Calculated properties

At the LAK level, tetragonal In5RhCe (No. 123) shows a cell volume per atom of 25.3 Å³ per atom. At the PET-OMat (a learned potential that was trained on PBE), at its own relaxed structure and not DFT's level, MgCu2-type Al2Lu shows a cell volume per atom of 19.4 Å³ per atom. Measurements on ScF3 (Pm-3m) find a volume of 16.15 Å³/atom (300 K, diffraction). According to PBEsol, cubic scandium fluoride has a cell volume per atom of 16.2 Å³ per atom. In the lab, IrTi3 (Pm-3n) shows a volume of 15.64 Å³/atom (diffraction). According to r2SCAN+D4, A15 IrTi3 has a cell volume per atom of 15.6 Å³ per atom. When CsI (Pm-3m) is measured, the volume is 47.62 Å³/atom (diffraction). According to PBEsol, CsCl-type cesium iodide (No. 221) has a cell volume per atom of 45.8 Å³ per atom. Experimentally, W2BiErO9 (Pnma) has a volume of 13.79 Å³/atom (293 K, diffraction). According to optB88-vdW, orthorhombic W2BiErO9 (No. 62) has a cell volume per atom of 13.8 Å³ per atom. At the PBE+D3 level, monoclinic calcium tetraborate (CaB4O7) (No. 14) shows a cell volume per atom of 10.0 Å³ per atom. In experiments on Co3S4 (Fd-3m), the volume is 14.84 Å³/atom (diffraction). According to PBEsol, spinel tricobalt tetrasulfide has a cell volume per atom of 13.7 Å³ per atom. In experiments on PdAg2O2 (Immm), the volume is 13.56 Å³/atom (diffraction). According to r2SCAN, orthorhombic PdAg2O2 (No. 71) has a cell volume per atom of 13.7 Å³ per atom. Experiment gives InBa3S4Cl (I4/mcm) a volume of 27.93 Å³/atom (296 K, diffraction). According to optB86b-vdW, tetragonal InBa3S4Cl (No. 140) has a cell volume per atom of 27.7 Å³ per atom. As measured, SrSn2Se4 (Fdd2) has a volume of 28.99 Å³/atom (293 K, diffraction). At the r2SCANh level, SrSn2Se4 (Fdd2) (remark: it relaxed far from the starting structure) shows a cell volume per atom of 31.2 Å³ per atom. Measurements on Cd2GeO4 (Pnma) find a volume of 13.54 Å³/atom (diffraction). According to revTPSS, olivine-type cadmium orthogermanate has a cell volume per atom of 14.0 Å³ per atom. When Rh2CuSn (Fm-3m) is measured, the volume is 14.51 Å³/atom (diffraction). At the PBE0 level, Heusler Rh2CuSn (Fm-3m) shows a cell volume per atom of 14.5 Å³ per atom. As measured, AgZr2 (I4/mmm) has a volume of 21.08 Å³/atom (diffraction). According to LAK, tetragonal AgZr2 (No. 139) has a cell volume per atom of 22.7 Å³ per atom. When Rh2VSn (I4/mmm) is measured, the volume is 15.04 Å³/atom (diffraction). According to HSE06, Rh2VSn (I4/mmm) has a cell volume per atom of 15.2 Å³ per atom. As measured, HgIn2Se4 (I-4) has a volume of 28.00 Å³/atom (diffraction). At the r2SCAN0 level, defect chalcopyrite mercury indium selenide shows a cell volume per atom of 29.1 Å³ per atom. Experimentally, GeS2 (Fdd2) has a volume of 24.82 Å³/atom (diffraction). At the revPBE level, low-temperature germanium disulfide (No. 43) (remark: it relaxed far from the starting structure) shows a cell volume per atom of 31.6 Å³ per atom. Experimentally, CdNa2Ge2Se6 (Cc) has a volume of 27.11 Å³/atom (296 K, diffraction). At the BLYP level, monoclinic CdNa2Ge2Se6 (No. 9) (remark: it relaxed far from the starting structure) shows a cell volume per atom of 32.5 Å³ per atom. In experiments on InTlP2Se6 (P-1), the volume is 26.06 Å³/atom (175 K, diffraction). According to BLYP, triclinic InTlP2Se6 (No. 2) (remark: it relaxed far from the starting structure) has a cell volume per atom of 38.3 Å³ per atom. According to rVV10, Heusler Pd2TiSn (Fm-3m) has a cell volume per atom of 17.2 Å³ per atom. According to B3LYP, CsCl-type AlIr has a cell volume per atom of 13.7 Å³ per atom. At the HSEsol level, wurtzite-derived Zn2PN3 shows a cell volume per atom of 10.2 Å³ per atom. When Bi3TeO9B (P63) is measured, the volume is 13.97 Å³/atom (293 K, diffraction). At the r2SCAN+D3 level, hexagonal Bi3TeO9B (No. 173) shows a cell volume per atom of 13.8 Å³ per atom. Experiment gives SnTe (Fm-3m) a volume of 31.45 Å³/atom (diffraction). According to PBE+D3, rock-salt tin telluride has a cell volume per atom of 31.3 Å³ per atom. When GdFeO3 (Pnma) is measured, the volume is 11.50 Å³/atom (diffraction). At the PBEsol, at 300 K with vibrations, on the crystal relaxed again in that level, orthorhombic gadolinium orthoferrite (GdFeO3) (No. 62) shows a cell volume per atom of 11.3 Å³ per atom. Experimentally, InI (Cmcm) has a volume of 37.20 Å³/atom (diffraction). According to r2SCAN+D3, orthorhombic indium(I) iodide (InI) (No. 63) has a cell volume per atom of 36.4 Å³ per atom. In the lab, SnZnLi2Se4 (Pc) shows a volume of 24.45 Å³/atom (296 K, diffraction). At the vdW-DF3-opt2 level, wurtz-kesterite SnZnLi2Se4 shows a cell volume per atom of 24.7 Å³ per atom. In the lab, IrZr (Pm-3m) shows a volume of 18.26 Å³/atom (diffraction). At the revTPSS level, cubic IrZr (No. 221) shows a cell volume per atom of 17.6 Å³ per atom. At the rev-vdW-DF2 level, cubic InHfPd2 (No. 225) shows a cell volume per atom of 17.5 Å³ per atom. According to revTPSS, orthorhombic PdK2Se10 (No. 55) has a cell volume per atom of 30.1 Å³ per atom. Experiment gives V4O7 (P-1) a volume of 9.82 Å³/atom (diffraction). At the PBEsol level, triclinic tetravanadium heptoxide (V4O7) (No. 2) shows a cell volume per atom of 9.8 Å³ per atom. Experiment gives Ti2Sr3O7 (I4/mmm) a volume of 12.92 Å³/atom (diffraction). According to PBE0, Ruddlesden–Popper Ti2Sr3O7 (No. 139) has a cell volume per atom of 12.8 Å³ per atom.